DFT results

## Re3B in Cmcm, at 15 GPa
PBEsol results
volume per atom: 12 Å^3/atom
measured: Re3B (Cmcm) at ambient pressure: volume 12.21 Å³/atom (diffraction)

## Mo1 N2 Ti1 in R-3m
PBE results
volume per atom: 10 Å^3/atom

## MnCoNi2 in Pmm2, -4.5% biaxial strain in the (001) plane
PET-OMat-S (machine-learned potential) results
volume per atom: 11 Å^3/atom

## NiO2 in R-3m, started as R-3m
LDA results
volume per atom: 10 Å^3/atom

## M-yttrium niobate, +1.5% uniaxial strain along [001]
vdW-DF results
remark: doubtful: this method may have relaxed the cell to another structure than the given one
volume per atom: 13 Å^3/atom
measured: unstrained YNbO4 (C2/c): volume 12.22 Å³/atom (diffraction)

## lead titanate (PbTiO3) in R3m
PBEsol results
volume per atom: 12 Å^3/atom
measured: PbTiO3 (P4mm): volume 12.62 Å³/atom (298 K, diffraction)

## Cd1 Ge1 In2 O6 in P-6m2
PBEsol results
volume per atom: 13 Å^3/atom

## Ca2Br3Cl in Pm, +1.2% uniaxial strain along [001]
r2SCAN results
volume per atom: 32 Å^3/atom

## NbV in Pm-3m
rVV10 results
volume per atom: 16 Å^3/atom

## FeAg in R-3m
MACE-MPA-0 (machine-learned potential) results
volume per atom: 15 Å^3/atom

## Bi1 I1 La1 Na1 in P4/mmm
PBE+D3 results
volume per atom: 35 Å^3/atom

## Pd2 Pt1 Si4 Ti1 in Pm
PBEsol results
volume per atom: 15 Å^3/atom

## B12 C2 Zn1 in R-3m
PBEsol results
volume per atom: 8 Å^3/atom

## MnPbO3 in R3c
MACE-MPA-0 (machine-learned potential) results
remark: not the ground state
volume per atom: 12 Å^3/atom

## Al1 Au1 Ga1 in F-43m
PBEsol results
volume per atom: 18 Å^3/atom

## Ga1 Nd3 Ni1 Se7 in P63
PBE results
volume per atom: 25 Å^3/atom